First-principles data

ZnH4C4O4 (C2) was studied in GGA-PBE, where its mean atomic volume equals 11.4 Å³ per atom. When ZnH4C4O4 (C2) is measured, the volume is 10.35 Å³/atom (293 K, diffraction).